Simulation summary

ordered Hf$_{0.25}$Ti$_{0.75}$Se$_2$ in C2/m, no. 12, under 0.5 GPa by DFT (r2SCAN) → distance from selenium to the furthest atom in its first coordination sphere 2.682 angstrom, volume strain ε$_V$ -0.818 %
Sr$_2$MnTaO$_6$ (strontium manganese tantalum oxide) in Fm$\bar{3}$m, no. 225 by DFT (PBEsol) → net magnetization 0.2 μ_B/atom
zirconium disulfide in R$\bar{3}$m, no. 166 by rev-vdW-DF2 → enthalpy of formation -1.7 eV/atom; vs experimental value: ZrS2 (hexagonal, P-3m1): formation enthalpy -577.4 kJ/mol (298 K)
CsLuZnF6 in P312 by DFT (PBEsol) → bulk modulus B 32 GPa
Cr$_3$Mo$_3$Si$_2$ (chromium molybdenum silicide) in R$\bar{3}$, no. 148, under 7.5 GPa by BLYP → electronic DOS in a window of about ±0.4 eV centered on the Fermi energy 0.661 states/eV per atom
monoclinic Ga2SSeTe in Cm, #8 by hybrid DFT (HSE06) → computed smallest direct gap 1.677 eV, shear modulus (VRH average) 18.90 GPa, Hill Young's modulus E$_H$ 46.22 GPa, Poisson's ratio (Hill) 0.223, longitudinal sound velocity v$_l$ (polycrystalline) 3.367 km s⁻¹, aggregate shear-wave velocity V$_S$ 2.011 km s⁻¹
Au-Ag-Sn compound Au$_{15}$AgSn$_4$ in P4/mmm, no. 123 by DFT (PBEsol) → theoretical density 16.16 g/cm³, mean distance to the closest neighbouring atom 2.931 angstrom, unit-cell parameter a 4.198 angstrom, unit-cell parameter c 20.63 angstrom, Au-site bond length averaged over the 12 nearest neighbours 2.952 angstrom
V2Au3Zn in P4/mmm by PET-OMat-S (machine-learned potential) (remark: not the ground state) → enthalpy of formation 0.0 eV/atom
Li2HgGeS2Se2 in Fmm2, -1% biaxial strain in the (001) plane by WC (remark: doubtful) → hole eff. mass (directional harmonic avg.) 1.000 mₑ
YLuH2O2S2 in Pm, +1.2% biaxial strain in the (001) plane by DFT (PBEsol) → mean atomic volume 15 Å^3/atom
BaCa3S4 in Cmmm by DD-RSH-CAM → computed bandgap 3.8 eV
Cd$_2$OTe in I$\bar{4}$2d, no. 122, ε$_{biax}$ = -0.75% in the (100) plane by DFT (PBEsol) → electronic DOS in a window of about ±0.2 eV centered on the Fermi energy 0.140 states/eV per atom, strain energy per atom 0.365 meV atom⁻¹, average in-plane stress (tensile positive) -0.314 GPa
Ba3CaRu2S9 in P-3m1 by SCAN (remark: doubtful: it includes the strain energy of another functional's geometry) → enthalpy of formation -1.2 eV/atom
CaCl$_6$CsSb in P312, no. 149 by DFT (LDA) (remark: doubtful) → hole eff. mass (directional harmonic avg.) 6.159 mₑ
L10 FePt in P4/mmm, at 2 GPa by hybrid DFT (HSE06) → net magnetization 1.8 μ_B/atom; vs experimental value: FePt (P4/mmm) at ambient pressure: net moment 1.7 μB/atom
HgPbS$_2$ (mercury lead sulfide) in P$\bar{4}$m2, no. 115 by hybrid DFT (HSE06) → computed bandgap 1.2 eV
ordered Ta$_{0.5}$Nb$_{0.5}$STe in P3m1, no. 156 by r²SCAN-L → electronic DOS in a window of about ±0.4 eV centered on the Fermi energy 0.743 states/eV per atom
Ca$_3$GeO$_5$ in I4/mcm, no. 140 by DFT (PBEsol) → Debye temperature derived from elastic moduli 531.8 K
TiMnO$_3$ (titanium manganese oxide) in R3c, no. 161, ε$_{biax}$ = -1.6% in the (0001) plane by DFT (r2SCAN) → unit-cell parameter a 5.093 angstrom, unit-cell parameter c 14.02 angstrom, theoretical density 4.771 g/cm³, mean distance to the closest neighbouring atom 1.906 angstrom, shortest bond length from Mn to its first coordination sphere 2.068 angstrom, distance from manganese to the furthest atom in its first coordination sphere 2.223 angstrom; vs experimental value: unstrained TiMnO3 (II, R3c): a = 5.205, c = 13.699 Å (298 K); unstrained TiMnO3 (LiNbO3 structure (TiMnO3-II), R3c): density 4.68 g/cm³
Mg$_3$S$_2$Te in P6$_3$mc, no. 186 by DFT (PBEsol) → hole eff. mass (directional harmonic avg.) 0.482 mₑ, shear modulus (VRH average) 14.52 GPa, Hill Young's modulus E$_H$ 39.56 GPa, elastic stiffness coefficient c$_{11}$ 71.13 GPa, elastic stiffness coefficient c$_{12}$ 40.15 GPa
ScPt$_5$Sb (scandium platinum antimonide) in P4/mmm, no. 123 by hybrid DFT (HSE06) (remark: without LO-TO splitting) → top zone-centre optical mode 259 cm^-1
AlAs$_4$B$_3$ in R3m, no. 160, in the AlB$_3$P$_4$ lattice by DFT (r2SCAN) → electronic DOS in a window of about ±0.2 eV centered on the Fermi energy 0.091 states/eV per atom
ordered Zr$_{0.75}$Ti$_{0.25}$O$_2$ in P$\bar{4}$3m, no. 215, ε$_{biax}$ = -2.4% in the (001) plane by DFT (r2SCAN) → strain energy per atom 18.73 meV atom⁻¹, average in-plane stress (tensile positive) -11.56 GPa
BaRu2Ge2 in Fddd, at 6 GPa by DFT (PBEsol) → electronic DOS in a window of about ±0.2 eV centered on the Fermi energy 0.262 states/eV per atom